Computed values

According to PET-OMAD-S (machine-learned potential), a free-standing 2D crystal of AuHO₂ has a lowest optical phonon at the zone centre (negative if imaginary) of 198.5 cm⁻¹.
At the LDA level, InGa3O6 (Cm) (-3% biaxial strain in the (010) plane) shows an electron effective mass of 0.21 m_e.
At the PBE+U level, Au2NiFeF7 (Imma) shows a largest spin moment on one atom of 4.420 μB.
At the PBE level, Ge₂Si (No. 156) shows a hole mass (harmonic mean over directions) of 0.090 m_e.
According to PBE+U, Mg6CrNi3O12 (R32) has a lattice constant a of 8.863 Å and a lattice constant c of 10.09 Å.
At the optB88-vdW level, GaN (No. 194) shows a calculated band gap of 1.19 eV. Experimentally, GaN (hexagonal, P63mc) has a band gap of 3.4 eV.
At the rSCAN level, cubic InN (remark: without LO-TO splitting) shows a highest zone-center phonon of 457 cm-1. In experiments on InN (F-43m), the highest zone-centre phonon is 457 cm⁻¹ (film, Raman scattering).
At the vdW-DF-cx level, MgGeO₂ (No. 12) (remark: doubtful: it includes the strain energy of another functional's geometry) shows a formation energy of -2.00 eV/atom.
According to PW91, CrN (No. 187) has a density of states within about 0.2 eV of the Fermi level of 0.713 states/eV per atom and a mean Fermi velocity of 3.284 10⁵ m/s.
According to revTPSS, SbNb₂BiO₁₀ (No. 6) (remark: doubtful) has a density of states within about 0.4 eV of the Fermi level of 0.176 states/eV per atom.
At the LAK level, γ-TeO₂ (No. 19) shows a calculated smallest direct gap of 3.653 eV. In the lab, TeO2 (alpha-TeO2 (paratellurite), P41212) shows a smallest direct gap of 3.79 eV (powder, diffuse reflectance spectroscopy).
At the PBEsol level, ZnCrSi (No. 5) shows a density of states within about 0.2 eV of the Fermi level of 0.845 states/eV per atom, a spin polarisation near the Fermi level of -6.90 % and a largest spin moment on one atom of 0.896 μB.
According to PBEsol, MgCl₂ (No. 58) (remark: without LO-TO splitting) has a highest zone-center phonon of 317 cm-1.
According to HSEsol, ScIn3O6 (R3) has a calculated band gap of 3.36 eV.
According to LDA, PdCoO₂ delafossite has a mean Fermi velocity of 5.127 10⁵ m/s.
According to PBE0, YSc₂InN₄ (No. 139) has a calculated smallest direct gap of 2.442 eV.